Calculated properties

When Mg3W2B10 (P6/mmm, #191) is calculated with DFT-PBE, the theoretical density is 6.58 g/cm^3, the energy relative to the most stable decomposition products is -1 meV atom⁻¹, the atomization energy per atom is 5.80 eV/atom and the density of states at the Fermi energy is 0.23 per eV per atom. When Li2Ni3RuO8 (P-1) is calculated with r²SCAN+U, the computed E_g^dir is 0.47 eV. We ran r²SCAN+U on FePt2AuO6 (Cmmm) and found that its volume is 11.7 Å^3/atom. We ran DFT (r2SCAN) on lithium tantalate (Im-3, #204) and found that its ΔE_f is -2.90 eV/atom. When LiTaO3 (rhombohedral, R3c) is measured, the formation enthalpy is -1416 kJ/mol (powder, 298 K, oxide melt solution calorimetry with thermochemical cycle). We ran DFT (r2SCAN) on MgOsO4 (I41md, #109) and found that its largest local moment is 0.67 μ_B, its saturation magnetic polarisation J_s is 0.00 T, its unsigned degree of spin polarisation at E_F is 0.0 % and its FM stabilisation energy against the most favourable competing order is -22.9 meV per magnetic atom. When FeScF8 (Fm-3m, #225) is calculated with r²SCAN+U, the ΔE_f is -2.60 eV/atom. When CsTl2SbF6 (R3, #146) is calculated with hybrid DFT (HSE06), the computed E_g^dir is 5.15 eV. We ran DFT-PBE on SmCu2Ge2 (I4/mmm, #139) and found that its volume is 17.5 Å^3/atom. We ran PBE0 on lead carbonate (R-3c, #167) and found that its total magnetic moment per atom is 0.00 Bohr magnetons per atom. When Ce2Si3B (P6/mmm, #191) is calculated with DFT-PBE, the computed band gap is 0.00 eV. When NaNiInF6 (P321, #150) is calculated with r²SCAN+U, the ΔE_f is -2.68 eV/atom. When HfSn(BO3)2 (R-3, #148) is calculated with DFT (r2SCAN), the total magnetic moment per atom is 0.00 Bohr magnetons per atom.